DFT results

- Bi4Te4SeS (space group No. 10): HSE06+D3(BJ) theoretical lowest direct band-gap energy E_dir 0.440 eV
- CsKLi2Se2 (space group No. 99): WC theoretical lowest direct band-gap energy E_dir 2.376 eV
- B6P2AsSb3 (space group No. 156): DFT-HSE06 theoretical lowest direct band-gap energy E_dir 1.510 eV, hole effective mass mh* harmonically averaged over directions 0.276 m_e
- α-tin monosulfide, uniaxial [010] strain of -2.25%: B3PW91 theoretical lowest direct band-gap energy E_dir 2.271 eV [measured: unstrained SnS (orthorhombic, Pnma): smallest direct gap = 1.3 eV (bulk)]
- Na3HF2 (space group No. 71), uniaxial [001] strain of +0.8%: DFT-r2SCAN theoretical lowest direct band-gap energy E_dir 6.032 eV
- magnesium germanium nitride (space group No. 166), ε_biax = -1.5% in the (10-10) plane: DFT-PBEsol theoretical lowest direct band-gap energy E_dir 2.968 eV [measured: MgGeN2 (Pna21): band gap = 4.28 eV (film, optical transmittance)]
- AgBS2 (space group No. 15), ε_biax = -2% in the (001) plane: r²SCAN+rVV10 theoretical lowest direct band-gap energy E_dir 2.168 eV
- MgSO4 (space group Cmcm): DFT-HSE06 theoretical lowest direct band-gap energy E_dir 7.881 eV